DFT results

r2SCAN gives trigonal BaSi<sub>2</sub> [No. 164] a single-crystal elastic constant C33 of 84.94 GPa, a single-crystal elastic constant C44 of 51.48 GPa, a polycrystalline Poisson's ratio ν (Hill average) of 0.193, a longitudinal sound speed in the polycrystalline material of 5.145 km s⁻¹, a transverse sound velocity v<sub>t</sub> of the polycrystalline aggregate of 3.173 km s⁻¹ and a Debye characteristic temperature from elastic data of 354.1 K. Measurements on BaSi2 (Pnma) find a longitudinal speed of sound of 4.1 km/s (measured sound velocity) and a Debye temperature of 260 K.

LDA predicts that Mg<sub>2</sub>Be<sub>2</sub>SeTe<sub>3</sub> [No. 115] has a single-crystal elastic constant C33 of 85.39 GPa, a single-crystal elastic constant C44 of 17.67 GPa, a polycrystalline Poisson's ratio ν (Hill average) of 0.335, a longitudinal sound speed in the polycrystalline material of 4.228 km s⁻¹, a transverse sound velocity v<sub>t</sub> of the polycrystalline aggregate of 2.105 km s⁻¹ and a Debye characteristic temperature from elastic data of 240.7 K.

PBEsol gives Mo<sub>3</sub>W<sub>2</sub>Nb<sub>4</sub> [No. 164] a single-crystal elastic constant C33 of 352.8 GPa, a single-crystal elastic constant C44 of 117.0 GPa, a polycrystalline Poisson's ratio ν (Hill average) of 0.323, a longitudinal sound speed in the polycrystalline material of 5.672 km s⁻¹, a transverse sound velocity v<sub>t</sub> of the polycrystalline aggregate of 2.900 km s⁻¹ and a Debye characteristic temperature from elastic data of 381.6 K.

PBEsol predicts that KB<sub>2</sub>AsO<sub>6</sub> [No. 148] has a single-crystal elastic constant C33 of 67.81 GPa, a single-crystal elastic constant C44 of 21.11 GPa, a polycrystalline Poisson's ratio ν (Hill average) of 0.242, a longitudinal sound speed in the polycrystalline material of 6.237 km s⁻¹, a transverse sound velocity v<sub>t</sub> of the polycrystalline aggregate of 3.639 km s⁻¹ and a Debye characteristic temperature from elastic data of 532.1 K.

PBEsol predicts that ScAgTe<sub>2</sub> [No. 115] has a single-crystal elastic constant C33 of 49.36 GPa, a single-crystal elastic constant C44 of 5.87 GPa, a polycrystalline Poisson's ratio ν (Hill average) of 0.439, a longitudinal sound speed in the polycrystalline material of 3.201 km s⁻¹, a transverse sound velocity v<sub>t</sub> of the polycrystalline aggregate of 1.053 km s⁻¹ and a Debye characteristic temperature from elastic data of 111.5 K.

HSE06 predicts that AlInLa [No. 194] (remark: doubtful: it relaxed to a cell whose proportions differ from the given one's by over 8%) has a single-crystal elastic constant C33 of 43.85 GPa, a single-crystal elastic constant C44 of 58.00 GPa, a polycrystalline Poisson's ratio ν (Hill average) of 0.221, a longitudinal sound speed in the polycrystalline material of 4.206 km s⁻¹, a transverse sound velocity v<sub>t</sub> of the polycrystalline aggregate of 2.518 km s⁻¹ and a Debye characteristic temperature from elastic data of 278.2 K.

HSE06 predicts that Ba3Li2Zn [P4/mmm] has a single-crystal elastic constant C33 of 17.73 GPa, a single-crystal elastic constant C44 of 10.64 GPa, a polycrystalline Poisson's ratio ν (Hill average) of 0.221, a longitudinal sound speed in the polycrystalline material of 2.654 km s⁻¹, a transverse sound velocity v<sub>t</sub> of the polycrystalline aggregate of 1.589 km s⁻¹ and a Debye characteristic temperature from elastic data of 152.0 K.

PBEsol gives GaTi<sub>4</sub>SiN<sub>2</sub> [No. 187] a single-crystal elastic constant C33 of 323.5 GPa, a single-crystal elastic constant C44 of 143.6 GPa, a polycrystalline Poisson's ratio ν (Hill average) of 0.239, a longitudinal sound speed in the polycrystalline material of 7.936 km s⁻¹, a transverse sound velocity v<sub>t</sub> of the polycrystalline aggregate of 4.649 km s⁻¹ and a Debye characteristic temperature from elastic data of 663.9 K.